First-principles data

Within HSE06, B5PS4 (space group P3m1) is found to have a cell volume per atom of 14.8 Å3/atom.
Measurements on Ag2HgSnSe4 (Pmn21) find a volume of 27.13 Å³/atom (diffraction). Ag2HgSnSe4 (space group Pmn21) was studied in r2SCAN, where its cell volume per atom equals 28.2 Å3/atom.
RuRbO3 (space group Fd-3m) was studied in r2SCAN, where its cell volume per atom equals 14.2 Å3/atom.
WHfLa2O8 (space group C2) was studied in HSE06, where its cell volume per atom equals 13.9 Å3/atom.